DFT results

Within vdW-DF, monoclinic magnesium metasilicate (100) in C2/m, No. 12 (6.2 Å film) is found to have an ionization potential of 7.86 eV. Within r²SCAN, the (100) surface of NiSi in Pmmn (7.4 Å film) is found to have a density of states within about 0.2 eV of the Fermi level of 0.416 states/eV per atom. α-HAlO₂ was studied in SevenNet-0 (machine-learned potential), where its formation energy equals -2.35 eV per atom. When HAlO2 (Pnma) is measured, the formation enthalpy is -1000 kJ/mol (evaluated fit to measured solubilities and phase equilibria). Within PBE, rhombohedral CdHgTe₂ (11-20) in R3m, No. 160 (9.4 Å film) is found to have a mean distance to the nearest neighbour of 2.807 Å, a distance between the film's outermost nuclei of 7.566 Å and a shortest distance between two atoms of 2.795 Å. Within rVV10, the (110) surface of PdFe3 in Fm-3m (8.3 Å film) is found to have a work function of 4.97 eV. Within PBE, monoclinic CdZn₃O₄ (010) in Cm, No. 8 (6.6 Å film) is found to have an electron affinity of 4.60 eV. A neutral vacancy on the In sublattice (site 1 of 3) in trigonal In₃AlN₄ in P3m1, No. 156 (32-atom cell) was studied in PW91 (remark: doubtful: the moment doesn't fit the electron count, so bands are partly filled on this k-mesh), where its net spin moment of the cell equals 2.856 μB and its largest spin moment on one atom equals 0.451 μB. A neutral Cl vacancy in ZrPCl in P3m1 (under +2.4% of biaxial strain in the (0001) plane, 27-atom cell) was studied in PBE+D3(BJ), where its largest spin moment on one atom equals 0.063 μB.